Calculated properties

| Compound | Space group | System | observed | Method | Atomic volume [Å³ per atom] |
|---|---|---|---|---|---|
| silicon(IV) sulfide (SiS2) | Ibam | - | SiS2 (I-42d): volume = 21.34 Å³/atom (diffraction) | DFT (PBEsol) | 24.2 |
| zirconium orthogermanate (ZrGeO4) | Cmmm | - | ZrGeO4 (I41/a): volume = 10.41 Å³/atom (diffraction) | rigid-ion Morse (force field) | 11.1 |
| Ta4Au | Fmmm | - | - | DFT (PBEsol) | 17.4 |
| CuInTe2 | I-42d | -1% uniaxial strain along [100] | unstrained CuInTe2 (I-42d): volume = 29.33 Å³/atom (diffraction) | hybrid DFT (HSE06) | 30.5 |